First-principles data

Ba4YSbS8 (Cmmm) by DFT-r2SCAN => ρ 4.184 g/cm3, nearest-neighbor distance averaged over all atoms 2.681 Å, a-axis lattice constant 7.120 Å, length of lattice vector b 15.88 Å, unit-cell parameter c 7.134 Å, mean first-shell distance at the S site 2.614 Å
La2TiAlSe6 (Fm-3m) by PET-OMat-S (machine-learned potential) => lowest optical-branch frequency at the BZ center (negative for an imaginary mode) -104.9 cm-1
Ir3Co (I4/mmm), +1% uniaxial deformation along [001] by DFT-HSE06 => computed Eg 0.00 eV
CaPdMg6 (P4/mmm) by PET-OMAD-S (machine-learned potential) => enthalpy of formation -0.10 eV per atom
ordered Mg0.25Hg0.75S (R3m), +1% uniaxial deformation along [1-100] by DFT-r2SCAN => ΔE vs. the undeformed cell 0.347 meV per atom, σ (uniaxial, tension positive) 0.463 GPa
Nb8Fe (Fmmm), at p = 4 GPa by MEAM (force field) => volume 16.8 A^3/atom
Li3MgAl4 (P-4m2) by DFT-r2SCAN => mean density of states in a window of roughly ±0.2 eV centred on EF 0.365 states/eV per atom
InSnSe (R-3m) by DFT (LDA) => volume 30.7 A^3/atom
SrCd3Ga2 (P6/mmm) by DFT-PBEsol => C33 76.63 GPa, C44 19.45 GPa, νH 0.323, speed of sound (longitudinal, polycrystalline) 3.350 km/s, polycrystalline shear wave velocity 1.712 km/s, Debye temperature (elastic) 200.7 K
C4H8I4Sn (P-42_1c), under biaxial strain of +1.5% in the (110) plane by HSE06+D3 => computed Eg 4.24 eV
FeAl6Ge2 (P-62m) by r²SCAN+SOC => mean density of states in a window of roughly ±0.2 eV centred on EF 0.271 states/eV per atom
Mg2HgS2Te (Imm2) by MACE-MPA-0 (machine-learned potential) => bulk modulus K 42 GPa
Cd6SSe3Te2 (P3m1) by DFT-HSE06 => computed Eg 0.00 eV
Pb2Sn4MgCdTe8 (Fmmm) by PET-MAD-S 1.6 (machine-learned potential) => VRH shear modulus G 12.41 GPa, Young's modulus E in the Hill approximation 33.77 GPa, νH 0.361, speed of sound (longitudinal, polycrystalline) 2.920 km/s, polycrystalline shear wave velocity 1.364 km/s, Debye temperature (elastic) 144.2 K
B-tantalum pentoxide (C2/c), +2.25% uniaxial deformation along [100] by TM => volume 12.1 A^3/atom [experiment: unstrained Ta2O5 (Pmmm): volume = 12.73 Å³/atom (diffraction)]
Tl2TeCl4I2 (I4/m) by DFT-PBEsol => enthalpy of formation -0.74 eV per atom